Simulation summary

| Crystal | Symmetry | Functional | Remark | Result | lab value |
|---|---|---|---|---|---|
| GdB₆ | Pm3̄m | rev-vdW-DF2 | - | lattice constant a 4.104 Å | a = 4.114 Å (CaB6 type) |
| Mn3Si | Fm-3m | OFR2 | - | lattice constant a 5.589 Å | a = 5.72 Å (cubic AlFe3-type, powder, 300 K, X-ray diffraction) |
| Ba₄B₁₁O₂₀F | Cmc2₁ | rVV10 | - | lattice constant a 18.953 Å; lattice constant b 10.753 Å; lattice constant c 8.666 Å | a = 18.811, b = 10.715, c = 8.603 Å (296 K, diffraction, on the paper's own axes) |
| Ba₃Er₂P₄S₁₆ | Pbcn | rVV10 | - | lattice constant a 19.196 Å; lattice constant b 10.284 Å; lattice constant c 12.660 Å | a = 19.078, b = 10.241, c = 12.568 Å (293 K, diffraction, on the paper's own axes) |
| rocksalt UO | - | AM05 | - | lattice constant a 4.784 Å | a = 4.92 Å (NaCl type, 298 K) |
| antifluorite Na₂S | Fm3̄m | BEEF-vdW | - | lattice constant a 6.577 Å | a = 6.53 Å (fluorite, X-ray diffraction) |
| cristobalite-type BPO₄ | - | DFT (LDA) | - | lattice constant a 4.312 Å; lattice constant c 6.623 Å | a = 4.341, c = 6.653 Å (H0_7) |
| SnP2S6 | R3 | HSE06+D3 | - | lattice constant a 5.934 Å; lattice constant c 19.024 Å | a = 5.999, c = 19.424 Å (layered rhombohedral R3, hexagonal setting) |
| gamma-CuI | - | rVV10 | - | lattice constant a 6.100 Å | a = 6.049 Å (γ) |
| Pb5Ge3O11 | P3 | DFT (r2SCAN) | - | lattice constant a 10.297 Å; lattice constant c 10.740 Å | a = 10.229, c = 10.663 Å (298 K, diffraction) |
| B2 TiRu | - | optB86b-vdW | - | lattice constant a 3.061 Å | a = 3.067 Å (B2) |
| SrMgSnSe4 | Fdd2 | rVV10 | - | lattice constant a 22.093 Å; lattice constant b 22.165 Å; lattice constant c 13.588 Å | a = 21.76, b = 21.858, c = 13.406 Å (293 K, diffraction, on the paper's own axes) |
| chalcopyrite TlCuSe₂ | - | rev-vdW-DF2 | - | lattice constant a 5.921 Å; lattice constant c 11.932 Å | a = 5.844, c = 11.65 Å (chalcopyrite, 298 K, low-temperature form) |
| Cu3Au-type Pd₃Sn | - | r²SCAN+D4 | - | lattice constant a 3.989 Å | a = 3.968 Å (297 K, X-ray diffraction) |
| Cs₂CO₃ | P2₁/c | hybrid DFT (HSE06) | - | lattice constant a 6.198 Å; lattice constant b 10.478 Å; lattice constant c 8.199 Å; cell angle β 94.51 degrees | - |
| LiIn | Fd3̄m | HSEsol | - | lattice constant a 6.747 Å | a = 6.786 Å |
| beta-MgMoO4 | C2/m | optB88-vdW | - | lattice constant a 10.339 Å; lattice constant b 9.331 Å; lattice constant c 7.071 Å; cell angle β 106.97 degrees | - |
| dwornikite (NiSO₄·H₂O) | - | revPBE+D3 | D3 may have made this false | lattice constant a 6.801 Å; lattice constant b 7.750 Å; lattice constant c 7.505 Å; cell angle β 117.30 degrees | a = 6.829, b = 7.605, c = 7.463 Å (monoclinic kieserite type (alpha), single crystal, 293 K, C2/c setting, single-crystal XRD, on the paper's own axes) |
| Ba₃Ho₂P₄S₁₆ | Pbcn | B3LYP | - | lattice constant a 19.760 Å; lattice constant b 10.575 Å; lattice constant c 12.941 Å | a = 19.088, b = 10.248, c = 12.565 Å (293 K, diffraction, on the paper's own axes) |
| Ba₂HgS₅ | Pnma | B3LYP | - | lattice constant a 12.382 Å; lattice constant b 8.982 Å; lattice constant c 8.631 Å | a = 12.19, b = 8.677, c = 8.371 Å (293 K, diffraction, on the paper's own axes) |
| Ni2ZrAl | Fm-3m | MS2 | - | lattice constant a 6.076 Å | a = 6.12 Å |
| A15 Mo₃Ga | - | r²SCAN+D3 | - | lattice constant a 4.917 Å | a = 4.944 Å (A15) |
| TiRh | P4/mmm | revPBE+D3 | - | lattice constant a 2.905 Å; lattice constant c 3.356 Å | a = 2.988, c = 3.35 Å (diffraction) |
| Na₂Ga₂GeS₆ | Fdd2 | DFT (r2SCAN) | - | lattice constant a 12.588 Å; lattice constant b 22.667 Å; lattice constant c 7.322 Å | a = 12.405, b = 22.73, c = 7.274 Å (293 K, diffraction, on the paper's own axes) |